DFT results

At the rev-vdW-DF2 level, orthorhombic MnTiO2Br2 [Pmm2, orthorhombic] shows a density of 4.394 g/cm^3, an avg. NN distance rNN of 2.169 Å, an a-axis lattice constant of 3.440 Å, a lattice constant b of 3.777 Å, a cell length c of 8.569 Å and a mean distance d_avg of the 4 nearest atoms from the Ti site of 1.959 Å.

At the rev-vdW-DF2 level, monoclinic MnPO3 [C2/m, monoclinic] shows a density of 3.734 g/cm^3, an avg. NN distance rNN of 1.692 Å, an a-axis lattice constant of 5.161 Å, a lattice constant b of 8.939 Å, a cell length c of 5.425 Å and a conventional-cell β of 107.9 deg.

At the GGA-PBE level, Ag6AlAs [Pmm2] shows a density of 8.772 g/cm^3, an avg. NN distance rNN of 2.870 Å, an a-axis lattice constant of 4.701 Å, a lattice constant b of 5.942 Å, a cell length c of 5.077 Å and a mean distance d_avg of the 12 nearest atoms from the As site of 2.938 Å.

At the r²SCAN level, trigonal Pb6C5Ge [P31m, trigonal] shows a density of 9.292 g/cm^3, an avg. NN distance rNN of 2.335 Å, an a-axis lattice constant of 6.693 Å, a cell length c of 6.338 Å and an average distance from the Pb site to the atoms in its nearest-neighbour shell of 2.324 Å.

At the r²SCAN level, rhombohedral CoF3 [R-3c, rhombohedral] shows a density of 4.157 g/cm^3, an avg. NN distance rNN of 1.905 Å, an a-axis lattice constant of 4.924 Å, a cell length c of 13.23 Å and a mean distance d_avg of the 6 nearest atoms from the Co site of 1.905 Å. Measurements on it find a density of 3.88 g/cm³ (hexagonal) and a = 5.035, c = 13.223 Å (295 K, time-of-flight neutron powder diffraction).

At the GGA-PBEsol level, cubic K2MgZnH6 [Fm-3m, cubic] shows a density of 2.478 g/cm^3, an avg. NN distance rNN of 2.055 Å, an a-axis lattice constant of 7.754 Å and a mean distance d_avg of the 12 nearest atoms from the K site of 2.742 Å.

At the GGA-PBE level, PbHfO3 [Pnma] shows a density of 10.20 g/cm^3, an avg. NN distance rNN of 2.196 Å, an a-axis lattice constant of 5.851 Å, a lattice constant b of 8.259 Å, a cell length c of 5.843 Å and a minimum Pb–neighbor distance d_min of 2.591 Å.

At the GGA-PBE level, cubic BaTiO3 [Pm-3m] (+2.4% biaxial strain in the (110) plane) shows a density of 5.776 g/cm^3, an avg. NN distance rNN of 2.184 Å, a shortest bond length from Ba to its first coordination sphere of 2.803 Å, a maximum first-shell bond length around barium of 2.908 Å and a strain component in the direction normal to (110) of -1.290 %. Experimentally, unstrained BaTiO3 (cubic, Pm-3m) has a density of 6.02 g/cm³.

At the GGA-PBEsol level, orthorhombic VSi4C5 [Imm2, orthorhombic] shows a density of 3.498 g/cm^3, an avg. NN distance rNN of 1.892 Å, an a-axis lattice constant of 3.081 Å, a lattice constant b of 15.60 Å, a cell length c of 4.412 Å and a mean distance d_avg of the 4 nearest atoms from the V site of 1.962 Å.

According to GGA-PBEsol, IrNi2Cu2 [I4/mmm] has a density of 12.46 g/cm^3, an avg. NN distance rNN of 2.474 Å, an a-axis lattice constant of 2.577 Å, a cell length c of 17.53 Å and a mean distance d_avg of the 12 nearest atoms from the Ir site of 2.612 Å.

At the GGA-PBEsol level, tetragonal LiLa3In4 [I4mm, tetragonal] shows a density of 6.561 g/cm^3, an avg. NN distance rNN of 3.135 Å, an a-axis lattice constant of 7.271 Å, a cell length c of 8.453 Å and a mean distance d_avg of the 13 nearest atoms from the Li site of 3.442 Å.

According to GGA-PBEsol, orthorhombic TlNaLi2Cl6 [Pmm2, orthorhombic] (at 4.5 GPa) has a density of 3.783 g/cm^3, an avg. NN distance rNN of 2.404 Å and a mean distance d_avg of the 12 nearest atoms from the Tl site of 3.100 Å.

At the GGA-PBEsol level, rhombohedral CaFe2ZrO6 [R32, rhombohedral] shows a density of 5.506 g/cm^3, an avg. NN distance rNN of 1.965 Å, an a-axis lattice constant of 5.329 Å, a cell length c of 12.47 Å and a mean distance d_avg of the 6 nearest atoms from the Fe site of 1.930 Å.

At the GGA-PBE level, cubic Ta [Im-3m, cubic] shows a density of 16.39 g/cm^3, an avg. NN distance rNN of 2.877 Å, an a-axis lattice constant of 3.322 Å and a mean distance d_avg of the 8 nearest atoms from the Ta site of 2.877 Å. When it is measured, the density is 16.6 g/cm³ (cubic) and a = 3.303 Å (bcc, bulk).

At the GGA-PBEsol level, monoclinic In2Al4PAs5 [Cm, monoclinic] shows a density of 4.271 g/cm^3, an avg. NN distance rNN of 2.459 Å, an a-axis lattice constant of 15.15 Å, a lattice constant b of 4.080 Å, a cell length c of 9.710 Å and a conventional-cell β of 105.7 deg.

According to GGA-PBE, Mg3P2 [Ia-3] has a density of 2.044 g/cm^3, an avg. NN distance rNN of 2.546 Å, an a-axis lattice constant of 12.06 Å and a mean distance d_avg of the 4 nearest atoms from the Mg site of 2.593 Å. In experiments on it, the density is 2.06 g/cm³ (cubic, anti-Mn2O3 type) and a = 12.01 Å (Mn2O3 type).

According to GGA-PBEsol, tetragonal BiBa2NbO6 [P4/mmm, tetragonal] has a density of 7.135 g/cm^3, an avg. NN distance rNN of 2.246 Å, an a-axis lattice constant of 4.279 Å, a cell length c of 8.547 Å and a mean distance d_avg of the 6 nearest atoms from the Bi site of 2.213 Å.

According to GGA-PBE, Co4GeSi3 [R3] has a density of 7.196 g/cm^3, an avg. NN distance rNN of 2.339 Å, an a-axis lattice constant of 6.336 Å, a cell length c of 7.819 Å and a mean distance d_avg of the 13 nearest atoms from the Co site of 2.570 Å.

At the GGA-PBE level, tetragonal AgAlHf2O6 [P4/mmm, tetragonal] shows a density of 7.327 g/cm^3, an avg. NN distance rNN of 2.172 Å, an a-axis lattice constant of 4.032 Å, a cell length c of 8.195 Å and a mean distance d_avg of the 6 nearest atoms from the Hf site of 2.054 Å.

At the GGA-PBEsol level, orthorhombic ZrGeSiN4 [I2_12_12_1, orthorhombic] shows a density of 5.313 g/cm^3, an avg. NN distance rNN of 1.813 Å, an a-axis lattice constant of 5.973 Å, a lattice constant b of 7.085 Å, a cell length c of 7.324 Å and a mean distance d_avg of the 4 nearest atoms from the Zr site of 2.126 Å.

According to GGA-PBE, chalcopyrite CuGaTe2 [I-42d, tetragonal] has a density of 5.715 g/cm^3, an avg. NN distance rNN of 2.615 Å, an a-axis lattice constant of 6.093 Å, a cell length c of 12.16 Å and a mean distance d_avg of the 4 nearest atoms from the Te site of 2.637 Å. Measurements on it find a density of 5.95 g/cm³ (chalcopyrite, 298 K) and a = 6.013, c = 11.92 Å (chalcopyrite).

At the GGA-PBEsol level, rock-salt CaTe [Fm-3m] (-2% uniaxial strain along [001]) shows a density of 4.522 g/cm^3, an avg. NN distance rNN of 3.087 Å, a shortest bond length from Ca to its first coordination sphere of 3.087 Å, a maximum first-shell bond length around calcium of 3.158 Å and an average lateral strain of 0.263 %. Experiment gives unstrained CaTe (B1, Fm-3m) a density of 4.33 g/cm³.

According to GGA-PBEsol, tetragonal RhAl4 [I4/m, tetragonal] has a density of 4.800 g/cm^3, an avg. NN distance rNN of 2.694 Å, an a-axis lattice constant of 6.156 Å, a cell length c of 3.849 Å and a mean distance d_avg of the 12 nearest atoms from the Rh site of 2.736 Å.

According to GGA-PBEsol, orthorhombic TaNb3Bi4 [Pmm2, orthorhombic] has a density of 11.98 g/cm^3, an avg. NN distance rNN of 2.855 Å, an a-axis lattice constant of 3.801 Å, a lattice constant b of 3.819 Å, a cell length c of 12.37 Å and a mean distance d_avg of the 6 nearest atoms from the Bi site of 2.860 Å.

According to GGA-PBEsol, monoclinic Hg4SSeTe2 [Pm, monoclinic] has a density of 7.857 g/cm^3, an avg. NN distance rNN of 2.647 Å, an a-axis lattice constant of 7.267 Å, a lattice constant b of 4.432 Å, a cell length c of 7.669 Å and a conventional-cell β of 90.04 deg.

According to GGA-PBEsol, AgAl3 [P4/mmm] has a density of 4.811 g/cm^3, an avg. NN distance rNN of 2.822 Å, an a-axis lattice constant of 2.855 Å, a cell length c of 7.998 Å and a mean distance d_avg of the 12 nearest atoms from the Ag site of 2.825 Å.

At the PBE+D3(BJ) level, trigonal VSnS3Se [P3m1, trigonal] shows a density of 4.708 g/cm^3, an avg. NN distance rNN of 2.501 Å, an a-axis lattice constant of 3.522 Å, a cell length c of 11.32 Å and a mean distance d_avg of the 6 nearest atoms from the V site of 2.422 Å.

According to GGA-PBEsol, trigonal PbSi2 [P3m1, trigonal] has a density of 5.750 g/cm^3, an avg. NN distance rNN of 2.503 Å, an a-axis lattice constant of 3.880 Å, a cell length c of 23.34 Å and a mean distance d_avg of the 4 nearest atoms from the Pb site of 3.026 Å.

According to GGA-PBEsol, orthorhombic Ga3As2Sb [C222_1, orthorhombic] has a density of 5.425 g/cm^3, an avg. NN distance rNN of 2.487 Å, an a-axis lattice constant of 5.818 Å, a lattice constant b of 17.39 Å and a cell length c of 5.816 Å.

At the GGA-PBEsol level, monoclinic BiAl3O6 [Cm, monoclinic] shows a density of 5.598 g/cm^3, an avg. NN distance rNN of 1.873 Å, an a-axis lattice constant of 11.69 Å, a lattice constant b of 2.936 Å, a cell length c of 6.960 Å and a conventional-cell β of 106.5 deg.

According to rev-vdW-DF2, Ge4SSe2Te [Cm] has a density of 5.233 g/cm^3, an avg. NN distance rNN of 2.541 Å, an a-axis lattice constant of 8.948 Å, a lattice constant b of 7.826 Å, a cell length c of 11.89 Å and a conventional-cell β of 112.1 deg.

According to GGA-PBEsol, trigonal Ni3In5Al [P3m1, trigonal] has a density of 7.776 g/cm^3, an avg. NN distance rNN of 2.581 Å and a mean distance d_avg of the 8 nearest atoms from the Ni site of 2.620 Å.